Relaxed structures from a DFT study of Bi on Cd's site in CdTe (F-43m)

They can include metastable forms and reference structures, such as a clean host or a free molecule. Learned potentials proposed many of the starting structures, and made any amorphous part.

A periodic cell (BiCd63Te64, atomic moments summing to 0.6 μB), relaxed in r2SCAN+rVV10:
128
Lattice="-13.0339 0 13.0339 0 13.0339 13.0339 -13.0339 13.0339 0" pbc="T T T"
Cd -6.497 6.498 0.005
Cd -3.295 3.333 0.083
Cd -9.667 9.71 0.053
Cd -6.526 3.278 3.269
Cd -9.774 6.538 3.26
Cd -3.323 0.083 3.373
Cd -12.983 9.712 3.364
Te -4.889 4.906 4.891
Te -8.145 8.166 4.887
Te -11.387 11.432 4.893
Te -14.644 14.714 4.903
Cd -0.015 6.449 6.449
Cd -6.516 0.01 6.516
Cd -9.764 3.278 6.508
Cd -3.262 3.284 6.531
Cd -13.03 6.497 6.535
Cd -6.514 6.538 6.518
Cd -9.778 9.785 6.522
Cd -13.052 13.029 6.515
Cd -6.575 13.005 6.458
Cd -9.778 16.272 6.507
Te -8.142 4.907 8.143
Te -11.41 8.151 8.144
Te -4.882 8.168 8.15
Te -14.672 11.403 8.148
Te -17.924 14.671 8.143
Te -11.414 14.66 8.145
Te -8.152 11.405 8.158
Te -14.668 17.938 8.161
Cd -9.655 0.085 9.711
Cd -12.949 3.332 9.738
Cd -6.5 3.286 9.769
Cd -9.77 6.535 9.775
Cd -3.239 6.56 9.79
Cd -19.537 9.761 9.774
Cd -13.036 9.777 9.778
Cd -6.506 9.792 9.788
Cd -16.294 13.042 9.773
Cd -9.785 13.037 9.781
Cd -13.033 16.295 9.774
Cd -6.525 16.274 9.767
Cd -9.778 19.535 9.76
Te -11.364 4.9 11.429
Te -14.665 8.142 11.402
Te -8.144 8.16 11.406
Te -17.916 11.402 11.397
Te -11.407 11.404 11.411
Te -4.869 11.418 11.416
Te -21.158 14.714 11.424
Te -14.663 14.668 11.403
Te -8.152 14.663 11.412
Te -17.903 17.94 11.398
Te -11.408 17.927 11.406
Te -14.648 21.228 11.419
Bi -0.518 12.464 12.514
Cd -6.584 6.449 13.016
Cd -13.039 6.51 13.027
Cd -16.286 9.776 13.034
Cd -9.778 9.773 13.044
Cd -19.548 13.029 13.017
Cd -13.035 13.037 13.032
Cd -6.523 13.027 13.034
Cd -16.293 16.295 13.034
Cd -9.776 16.3 13.038
Cd -13.042 19.555 13.026
Cd -22.896 16.201 13.111
Cd -16.372 22.744 13.072
Te -24.613 14.484 14.483
Te -14.635 4.898 14.702
Te -17.919 8.149 14.659
Te -11.404 8.137 14.663
Te -21.171 11.431 14.681
Te -14.656 11.405 14.662
Te -8.147 11.405 14.67
Te -17.921 14.662 14.655
Te -11.406 14.667 14.662
Te -4.907 14.669 14.674
Te -21.225 17.87 14.662
Te -14.662 17.926 14.66
Te -8.152 17.933 14.669
Te -17.999 21.104 14.667
Te -11.41 21.189 14.658
Te -14.869 24.251 14.929
Cd -22.901 13.101 16.198
Cd -25.984 16.198 16.201
Cd -16.287 6.531 16.299
Cd -19.541 9.785 16.289
Cd -13.023 9.772 16.289
Cd -16.286 13.039 16.284
Cd -9.774 13.041 16.293
Cd -19.56 16.273 16.289
Cd -13.03 16.299 16.292
Cd -22.808 19.539 16.293
Cd -16.308 19.536 16.287
Cd -19.556 22.796 16.29
Te -14.66 8.159 17.924
Te -17.907 11.405 17.917
Te -11.397 11.405 17.919
Te -21.227 14.644 17.873
Te -14.655 14.664 17.918
Te -8.145 14.67 17.922
Te -24.438 17.869 17.875
Te -17.931 17.903 17.915
Te -11.399 17.933 17.916
Te -21.183 21.167 17.918
Te -17.949 24.419 17.948
Te -14.683 21.135 17.95
Cd -13.032 13.027 19.545
Cd -16.3 16.274 19.543
Cd -19.557 19.53 19.544
Cd -22.811 22.797 19.546
Cd -16.275 9.793 19.564
Cd -16.295 22.794 19.561
Te -17.992 14.656 21.11
Te -24.434 21.104 21.103
Te -14.647 11.418 21.203
Te -11.391 14.668 21.162
Te -21.186 17.903 21.17
Te -14.672 17.915 21.168
Te -17.924 21.157 21.177
Te -21.151 24.418 21.152
Cd -16.355 13.061 22.746
Cd -26.025 22.745 22.734
Cd -16.289 19.538 22.812
Te -24.167 24.253 24.234
Te -14.827 14.881 24.273
Te -17.933 17.915 24.429
Te -21.149 21.135 24.419

A periodic cell (BiCd26Te27, charge -1), relaxed in r2SCAN+rVV10:
54
Lattice="9.7754 0 -9.7754 0 9.7754 -9.7754 9.7754 9.7754 0" pbc="T T T"
Cd 12.912 12.922 -19.426
Te 11.277 11.187 -18.024
Te 14.588 14.489 -17.811
Te 17.625 17.832 -17.803
Cd 9.879 12.919 -16.38
Cd 9.744 6.623 -16.294
Cd 13.014 16.274 -16.284
Cd 13.062 10.047 -16.237
Cd 16.201 12.908 -16.099
Te 11.388 8.231 -14.701
Te 11.502 14.484 -14.707
Te 17.9 14.717 -14.713
Te 14.646 17.915 -14.663
Te 8.137 11.458 -14.638
Te 14.869 11.095 -14.441
Cd 12.921 6.53 -13.094
Cd 13.223 12.907 -13.099
Cd 9.791 3.423 -13.007
Cd 6.518 6.529 -13.013
Cd 9.761 9.807 -13.013
Te 17.541 11.777 -11.745
Te 11.513 17.818 -11.679
Te 8.135 8.162 -11.38
Te 4.876 11.45 -11.383
Te 11.388 11.47 -11.415
Te 14.605 14.713 -11.397
Te 8.107 14.764 -11.415
Te 11.434 4.903 -11.33
Te 14.479 8.046 -11.333
Cd 3.244 6.616 -9.785
Cd 6.498 9.804 -9.752
Cd 12.992 9.862 -9.761
Cd 9.73 13.111 -9.805
Cd 6.517 3.42 -9.71
Cd 16.073 6.399 -9.695
Cd 9.772 6.551 -9.743
Te 11.351 14.755 -8.179
Te 8.197 4.901 -8.074
Te 4.824 8.221 -8.124
Te 11.413 8.179 -8.12
Te 8.114 11.471 -8.149
Te 14.639 11.481 -8.15
Cd 6.423 6.52 -6.582
Cd 12.963 13.108 -6.553
Cd 9.776 9.868 -6.549
Cd 6.43 0.118 -6.432
Te 8.211 8.041 -5.062
Te 4.839 4.902 -4.894
Te 11.365 11.481 -4.88
Cd 9.829 6.389 -3.449
Cd 3.315 0.11 -3.328
Cd 6.502 3.322 -3.234
Cd 7.131 8.917 -2.639
Bi 9.12 9.396 -0.643

A periodic cell (BiCd26Te27, atomic moments summing to 0.6 μB), relaxed in r2SCAN+rVV10 with forces of up to 0.14 eV/Å left:
54
Lattice="9.7754 0 -9.7754 0 9.7754 -9.7754 9.7754 9.7754 0" pbc="T T T"
Te 14.602 14.577 -17.912
Te 11.551 11.528 -17.822
Te 17.665 17.578 -17.649
Cd 9.787 13.078 -16.253
Cd 13.01 16.257 -16.295
Cd 16.214 19.517 -16.216
Te 11.379 8.088 -14.653
Te 8.165 11.356 -14.698
Te 14.603 11.364 -14.649
Te 17.886 14.575 -14.641
Te 11.374 14.694 -14.609
Te 14.599 17.86 -14.621
Cd 6.554 13.002 -13.069
Cd 9.758 9.749 -13.02
Cd 12.993 13.025 -13.027
Cd 16.284 16.261 -13.04
Cd 12.971 19.445 -12.98
Cd 9.815 16.37 -12.944
Te 17.767 11.586 -11.598
Te 4.912 11.339 -11.47
Te 11.401 4.87 -11.418
Te 8.126 8.105 -11.409
Te 14.655 8.101 -11.387
Te 11.385 11.37 -11.397
Te 8.159 14.625 -11.421
Te 14.576 14.702 -11.42
Te 11.267 18.069 -11.272
Cd 9.768 6.509 -9.775
Cd 6.502 9.757 -9.775
Cd 13.021 9.758 -9.768
Cd 9.755 13.01 -9.754
Cd 16.217 13.119 -9.804
Cd 6.447 16.158 -9.806
Cd 12.939 16.372 -9.839
Bi 9.233 0.324 -9.309
Te 8.145 4.859 -8.159
Te 4.878 8.097 -8.163
Te 14.703 11.359 -8.178
Te 11.435 14.615 -8.171
Te 11.394 8.117 -8.144
Te 8.126 11.365 -8.139
Cd 13.082 12.998 -6.551
Cd 6.528 6.499 -6.529
Cd 3.267 9.687 -6.501
Cd 9.764 9.761 -6.508
Cd 6.476 12.978 -6.507
Cd 9.827 16.135 -6.453
Te 4.903 4.852 -4.901
Te 8.147 8.111 -4.882
Te 11.46 11.343 -4.922
Cd 0.104 3.253 -3.351
Cd 3.274 6.489 -3.269
Cd 6.47 9.715 -3.295
Cd 3.319 3.235 -0.118

A periodic cell (BiCd26Te27, charge +1), relaxed in HSE06 with forces of up to 0.19 eV/Å left:
54
Lattice="9.7754 0 -9.7754 0 9.7754 -9.7754 9.7754 9.7754 0" pbc="T T T"
Cd 16.235 16.253 -19.525
Te 11.416 11.439 -17.894
Te 14.642 14.605 -17.891
Te 17.742 17.842 -17.726
Cd 9.772 6.48 -16.222
Te 14.66 11.351 -14.65
Te 11.415 14.605 -14.672
Te 14.656 17.849 -14.654
Te 11.377 8.143 -14.641
Te 8.119 11.411 -14.624
Te 17.911 14.611 -14.628
Cd 6.535 6.5 -13.004
Cd 13.037 6.535 -13.031
Cd 9.755 9.786 -13.005
Cd 13.033 12.99 -13.022
Te 11.579 17.847 -11.57
Te 11.405 4.897 -11.395
Te 8.133 8.139 -11.391
Te 14.654 8.133 -11.373
Te 4.913 11.414 -11.417
Te 11.381 11.4 -11.386
Te 17.893 11.455 -11.415
Te 14.678 14.608 -11.413
Te 8.153 14.706 -11.385
Cd 3.313 6.476 -9.78
Cd 9.766 6.531 -9.771
Cd 6.521 9.792 -9.77
Cd 13.004 9.775 -9.771
Cd 9.759 13.051 -9.77
Bi 9.758 19.425 -9.77
Cd 6.476 3.283 -9.69
Te 4.882 8.142 -8.163
Te 11.376 14.704 -8.165
Te 8.136 4.901 -8.135
Te 11.396 8.129 -8.141
Te 8.145 11.402 -8.147
Te 14.613 11.404 -8.132
Cd 3.228 3.318 -6.534
Cd 9.698 3.284 -6.474
Cd 6.501 6.543 -6.506
Cd 13.009 6.499 -6.527
Cd 3.263 9.719 -6.492
Cd 9.77 9.778 -6.535
Cd 6.516 13 -6.489
Cd 6.4 0.082 -6.407
Te 4.872 4.901 -4.892
Te 8.161 8.138 -4.887
Te 11.408 11.404 -4.923
Cd 3.354 0.082 -3.358
Cd 0.075 3.276 -3.277
Cd 9.782 6.481 -3.308
Cd 6.509 9.719 -3.25
Cd 6.52 3.33 -3.243
Cd 3.291 3.282 -0.057

A periodic cell (BiCd26Te27, charge -1), relaxed in HSE06 with forces of up to 0.10 eV/Å left:
54
Lattice="9.7754 0 -9.7754 0 9.7754 -9.7754 9.7754 9.7754 0" pbc="T T T"
Cd 16.256 16.284 -19.502
Te 11.466 11.273 -17.979
Te 14.604 14.598 -17.942
Te 17.842 17.768 -17.724
Cd 16.237 13.03 -16.255
Cd 13.131 9.816 -16.212
Cd 19.476 16.152 -16.103
Te 11.351 14.511 -14.799
Te 14.667 17.92 -14.794
Te 11.413 8.127 -14.676
Te 8.142 11.391 -14.677
Te 14.668 11.437 -14.529
Te 17.764 14.619 -14.509
Cd 13.044 6.558 -13.002
Cd 9.787 9.767 -13.047
Cd 6.601 13.107 -13.025
Cd 13.053 13.17 -12.953
Cd 16.381 9.913 -12.868
Cd 19.391 12.995 -12.899
Cd 16.068 16.293 -12.94
Te 11.97 17.583 -12.02
Te 8.112 8.127 -11.452
Te 4.911 11.434 -11.484
Te 11.375 4.896 -11.426
Te 14.673 8.163 -11.367
Te 11.386 11.408 -11.413
Te 8.205 14.754 -11.405
Te 18.009 11.357 -11.157
Te 14.445 14.825 -11.197
Cd 16.214 13.1 -10.024
Cd 9.722 6.511 -9.776
Cd 6.516 9.794 -9.836
Cd 9.76 13.041 -9.784
Cd 13.009 9.799 -9.748
Bi 10.384 18.682 -9.647
Cd 2.766 7 -9.237
Te 8.088 4.844 -8.196
Te 11.352 8.145 -8.157
Te 8.092 11.426 -8.164
Te 14.667 11.45 -8.194
Te 4.997 8.196 -8.065
Te 11.319 14.571 -8.018
Cd 9.716 3.15 -6.675
Cd 16.264 9.837 -6.571
Cd 3.324 3.262 -6.501
Cd 6.592 6.5 -6.486
Cd 12.97 6.487 -6.535
Cd 9.74 9.802 -6.53
Te 4.909 4.909 -4.86
Te 8.107 8.215 -4.856
Te 11.291 11.532 -4.937
Cd 3.311 0.211 -3.523
Cd 9.809 6.525 -3.423
Cd 3.225 3.236 -0.075

A periodic cell (BiCd26Te27, net moment 1 μB), relaxed in HSE06:
54
Lattice="9.7754 0 -9.7754 0 9.7754 -9.7754 9.7754 9.7754 0" pbc="T T T"
Cd 12.937 12.954 -19.472
Te 11.205 11.237 -18.113
Te 14.597 14.577 -17.892
Te 17.638 17.758 -17.613
Cd 12.918 9.851 -16.395
Cd 9.844 12.954 -16.38
Cd 16.286 13.022 -16.264
Cd 13.047 16.286 -16.263
Cd 9.781 6.492 -16.183
Te 14.605 11.367 -14.707
Te 11.419 14.578 -14.713
Te 11.401 8.177 -14.645
Te 8.168 11.474 -14.608
Te 17.923 14.598 -14.605
Te 14.689 17.88 -14.626
Cd 16.254 9.801 -13.058
Cd 9.823 16.249 -13.113
Cd 6.548 6.499 -12.992
Cd 13.043 6.577 -13.014
Cd 9.765 9.797 -13.009
Cd 13.046 13.02 -13.027
Te 11.706 17.759 -11.664
Te 17.855 11.49 -11.454
Te 11.443 4.92 -11.365
Te 8.152 8.147 -11.383
Te 14.67 8.174 -11.365
Te 11.4 11.415 -11.377
Te 4.934 11.473 -11.37
Te 14.708 14.599 -11.395
Te 8.181 14.746 -11.356
Cd 3.362 6.49 -9.755
Cd 9.784 6.54 -9.751
Cd 6.527 9.796 -9.768
Cd 9.779 13.064 -9.758
Cd 6.536 3.3 -9.666
Cd 16.191 6.47 -9.721
Cd 13.024 9.799 -9.744
Te 8.172 4.92 -8.091
Te 11.422 8.145 -8.113
Te 4.896 8.174 -8.13
Te 8.161 11.415 -8.134
Te 14.638 11.432 -8.107
Te 11.393 14.723 -8.147
Cd 3.251 3.347 -6.511
Cd 6.528 6.577 -6.486
Cd 9.793 9.801 -6.51
Cd 6.442 0.135 -6.36
Te 4.894 4.932 -4.867
Te 8.177 8.174 -4.861
Te 11.436 11.429 -4.897
Cd 3.405 0.131 -3.317
Cd 0.099 3.295 -3.226
Cd 6.553 3.361 -3.211
Bi 9.293 9.076 -0.467

A periodic cell (BiCd26Te27, charge -1, net moment 2 μB), relaxed in HSE06:
54
Lattice="9.7754 0 -9.7754 0 9.7754 -9.7754 9.7754 9.7754 0" pbc="T T T"
Cd 12.867 12.949 -19.463
Te 11.189 11.17 -18.132
Te 14.555 14.576 -17.908
Te 17.491 17.781 -17.501
Cd 12.937 9.891 -16.382
Cd 9.858 12.943 -16.447
Cd 16.256 13.056 -16.258
Cd 13.028 16.304 -16.264
Cd 9.701 6.539 -16.171
Te 11.391 8.195 -14.653
Te 14.648 11.355 -14.664
Te 11.389 14.573 -14.747
Te 14.675 17.945 -14.665
Te 8.165 11.528 -14.617
Te 17.913 14.58 -14.572
Cd 13.06 13.065 -13.057
Cd 6.514 6.529 -13.025
Cd 13.013 6.577 -13.011
Cd 9.762 9.835 -13.024
Cd 9.695 3.185 -12.876
Cd 16.366 9.896 -12.948
Te 11.928 17.709 -11.921
Te 11.399 4.898 -11.397
Te 8.146 8.171 -11.402
Te 14.651 8.195 -11.391
Te 4.936 11.538 -11.372
Te 11.395 11.46 -11.389
Te 14.76 14.57 -11.399
Te 8.16 14.807 -11.367
Te 18.117 11.186 -11.211
Bi 9.807 18.086 -9.851
Cd 6.679 3.175 -9.847
Cd 3.39 6.53 -9.825
Cd 9.78 6.543 -9.764
Cd 6.529 9.833 -9.785
Cd 13.033 9.835 -9.75
Cd 9.777 13.127 -9.771
Cd 16.16 6.525 -9.7
Te 14.619 11.535 -8.16
Te 11.369 14.826 -8.177
Te 8.154 4.895 -8.145
Te 4.901 8.2 -8.147
Te 11.411 8.173 -8.133
Te 8.157 11.463 -8.148
Cd 3.212 3.43 -6.566
Cd 6.542 6.572 -6.53
Cd 9.797 9.835 -6.514
Cd 6.38 0.262 -6.378
Te 4.884 4.967 -4.887
Te 8.151 8.203 -4.892
Te 11.387 11.541 -4.933
Cd 3.421 0.294 -3.41
Cd 9.814 6.532 -3.361
Cd 6.558 3.416 -3.219

A periodic cell (BiCd26Te27, charge +1), relaxed in DD-RSH-CAM:
54
Lattice="9.7754 0 -9.7754 0 9.7754 -9.7754 9.7754 9.7754 0" pbc="T T T"
Cd 16.231 16.25 -19.525
Te 11.418 11.444 -17.893
Te 14.64 14.604 -17.888
Te 17.727 17.835 -17.71
Cd 9.772 6.475 -16.218
Te 14.659 11.355 -14.651
Te 11.418 14.605 -14.674
Te 14.656 17.844 -14.654
Te 11.376 8.144 -14.64
Te 8.121 11.411 -14.62
Te 17.906 14.611 -14.628
Cd 6.535 6.501 -13.004
Cd 13.037 6.535 -13.031
Cd 9.756 9.785 -13.003
Cd 13.031 12.991 -13.023
Te 11.595 17.839 -11.584
Te 11.404 4.902 -11.395
Te 8.134 8.139 -11.392
Te 14.653 8.136 -11.372
Te 4.918 11.414 -11.415
Te 11.382 11.401 -11.387
Te 17.887 11.466 -11.42
Te 14.679 14.607 -11.418
Te 8.155 14.706 -11.383
Cd 3.317 6.471 -9.778
Cd 9.766 6.533 -9.77
Cd 6.524 9.79 -9.77
Cd 13.002 9.775 -9.77
Cd 9.76 13.047 -9.77
Bi 9.759 19.408 -9.772
Cd 6.472 3.288 -9.688
Te 4.884 8.143 -8.163
Te 11.374 14.703 -8.166
Te 8.137 4.904 -8.135
Te 11.397 8.129 -8.14
Te 8.144 11.403 -8.146
Te 14.61 11.404 -8.132
Cd 3.228 3.319 -6.534
Cd 9.696 3.285 -6.473
Cd 6.501 6.542 -6.504
Cd 13.008 6.499 -6.527
Cd 3.264 9.719 -6.491
Cd 9.77 9.777 -6.536
Cd 6.516 12.999 -6.492
Cd 6.394 0.085 -6.401
Te 4.873 4.9 -4.891
Te 8.161 8.14 -4.888
Te 11.407 11.404 -4.926
Cd 3.36 0.085 -3.363
Cd 0.077 3.281 -3.281
Cd 9.783 6.478 -3.31
Cd 6.506 9.72 -3.254
Cd 6.522 3.33 -3.241
Cd 3.291 3.284 -0.059

A periodic cell (BiCd26Te27, charge -1), relaxed in DD-RSH-CAM with forces of up to 0.13 eV/Å left:
54
Lattice="9.7754 0 -9.7754 0 9.7754 -9.7754 9.7754 9.7754 0" pbc="T T T"
Cd 16.258 16.287 -19.501
Te 11.454 11.261 -17.993
Te 14.602 14.598 -17.944
Te 17.851 17.776 -17.729
Cd 16.237 13.03 -16.254
Cd 13.129 9.816 -16.216
Cd 19.477 16.152 -16.105
Te 11.347 14.505 -14.8
Te 14.67 17.921 -14.796
Te 11.414 8.128 -14.679
Te 8.142 11.392 -14.676
Te 14.666 11.437 -14.525
Te 17.761 14.62 -14.504
Cd 13.044 6.559 -13.002
Cd 9.787 9.766 -13.048
Cd 6.604 13.109 -13.023
Cd 16.387 9.917 -12.861
Cd 19.386 12.99 -12.893
Cd 13.054 13.175 -12.948
Cd 16.061 16.291 -12.935
Te 11.973 17.586 -12.016
Te 8.113 8.124 -11.455
Te 4.912 11.436 -11.483
Te 11.374 4.896 -11.428
Te 14.675 8.165 -11.369
Te 11.389 11.409 -11.415
Te 8.207 14.76 -11.403
Te 14.434 14.836 -11.18
Te 18.022 11.346 -11.136
Cd 16.215 13.099 -10.029
Cd 9.721 6.509 -9.776
Cd 6.517 9.793 -9.838
Cd 9.76 13.039 -9.787
Cd 13.01 9.799 -9.748
Bi 10.376 18.682 -9.655
Cd 2.772 6.994 -9.238
Te 8.084 4.84 -8.199
Te 11.352 8.145 -8.158
Te 8.091 11.427 -8.165
Te 14.671 11.454 -8.2
Te 5.004 8.195 -8.066
Te 11.32 14.565 -8.019
Cd 9.714 3.144 -6.683
Cd 16.267 9.84 -6.575
Cd 3.328 3.26 -6.501
Cd 6.594 6.497 -6.486
Cd 12.969 6.485 -6.533
Cd 9.739 9.802 -6.53
Te 4.909 4.91 -4.858
Te 8.104 8.219 -4.854
Te 11.286 11.539 -4.938
Cd 3.312 0.216 -3.525
Cd 9.809 6.526 -3.423
Cd 3.22 3.232 -0.075

A periodic cell (BiCd26Te27, net moment 1 μB), relaxed in DD-RSH-CAM:
54
Lattice="9.7754 0 -9.7754 0 9.7754 -9.7754 9.7754 9.7754 0" pbc="T T T"
Cd 12.931 12.948 -19.47
Te 11.186 11.219 -18.132
Te 14.596 14.575 -17.893
Te 17.643 17.767 -17.615
Cd 12.913 9.854 -16.401
Cd 9.847 12.948 -16.386
Cd 16.286 13.022 -16.264
Cd 13.047 16.286 -16.263
Cd 9.781 6.494 -16.183
Te 14.604 11.364 -14.709
Te 11.418 14.576 -14.715
Te 11.403 8.18 -14.646
Te 8.171 11.478 -14.607
Te 17.925 14.597 -14.604
Te 14.69 17.88 -14.625
Cd 16.257 9.802 -13.056
Cd 9.823 16.251 -13.112
Cd 6.549 6.498 -12.991
Cd 13.044 6.578 -13.014
Cd 9.765 9.797 -13.01
Cd 13.047 13.019 -13.028
Te 11.703 17.768 -11.659
Te 11.446 4.921 -11.363
Te 8.153 8.148 -11.383
Te 14.672 8.176 -11.365
Te 11.4 11.415 -11.378
Te 4.935 11.478 -11.367
Te 17.865 11.483 -11.444
Te 14.709 14.597 -11.393
Te 8.183 14.75 -11.354
Cd 3.363 6.492 -9.754
Cd 9.784 6.539 -9.751
Cd 6.527 9.796 -9.768
Cd 9.778 13.064 -9.758
Cd 6.539 3.298 -9.665
Cd 16.192 6.472 -9.721
Cd 13.023 9.798 -9.745
Te 8.174 4.921 -8.088
Te 11.422 8.145 -8.113
Te 4.895 8.177 -8.128
Te 8.161 11.416 -8.135
Te 14.637 11.433 -8.108
Te 11.391 14.726 -8.149
Cd 3.25 3.347 -6.513
Cd 6.528 6.577 -6.485
Cd 9.793 9.8 -6.511
Cd 6.443 0.139 -6.36
Te 4.894 4.932 -4.867
Te 8.178 8.175 -4.86
Te 11.434 11.429 -4.899
Cd 3.406 0.134 -3.316
Cd 0.1 3.292 -3.222
Cd 6.554 3.363 -3.21
Bi 9.29 9.069 -0.47

A periodic cell (BiCd26Te27, charge -1, net moment 2 μB), relaxed in DD-RSH-CAM:
54
Lattice="9.7754 0 -9.7754 0 9.7754 -9.7754 9.7754 9.7754 0" pbc="T T T"
Cd 12.86 12.942 -19.461
Te 11.172 11.153 -18.149
Te 14.553 14.574 -17.911
Te 17.493 17.79 -17.504
Cd 9.861 12.936 -16.455
Cd 12.932 9.894 -16.387
Cd 16.255 13.055 -16.258
Cd 13.028 16.303 -16.264
Cd 9.701 6.54 -16.172
Te 11.394 8.198 -14.655
Te 14.647 11.352 -14.664
Te 11.385 14.571 -14.748
Te 14.675 17.946 -14.665
Te 8.169 11.533 -14.616
Te 17.916 14.578 -14.571
Cd 13.06 13.065 -13.058
Cd 6.514 6.528 -13.026
Cd 13.014 6.577 -13.011
Cd 9.762 9.834 -13.025
Cd 9.693 3.178 -12.869
Cd 16.371 9.9 -12.943
Te 11.926 17.717 -11.92
Te 11.4 4.897 -11.398
Te 8.146 8.171 -11.402
Te 14.653 8.198 -11.394
Te 4.937 11.544 -11.368
Te 11.396 11.461 -11.389
Te 14.762 14.568 -11.395
Te 8.161 14.809 -11.366
Te 18.133 11.168 -11.194
Bi 9.808 18.084 -9.851
Cd 6.686 3.168 -9.849
Cd 3.389 6.532 -9.824
Cd 9.78 6.541 -9.765
Cd 6.528 9.832 -9.784
Cd 13.034 9.834 -9.751
Cd 9.777 13.127 -9.771
Cd 16.161 6.526 -9.7
Te 14.618 11.54 -8.163
Te 11.367 14.83 -8.178
Te 8.153 4.894 -8.144
Te 4.899 8.202 -8.144
Te 11.411 8.173 -8.133
Te 8.157 11.464 -8.148
Cd 3.211 3.432 -6.568
Cd 6.541 6.571 -6.529
Cd 9.796 9.834 -6.513
Cd 6.38 0.268 -6.378
Te 4.884 4.966 -4.887
Te 8.148 8.205 -4.89
Te 11.383 11.547 -4.933
Cd 3.422 0.301 -3.411
Cd 9.813 6.534 -3.36
Cd 6.559 3.418 -3.218
